DFT-PBE run on rock salt NaBr finished: volume = 27.3 Å³/atom; vs expt.: volume 26.64 Å³/atom (diffraction)
optB88-vdW run on Pb2ZrTaO6 (space group #123) finished: volume = 14.2 Å³/atom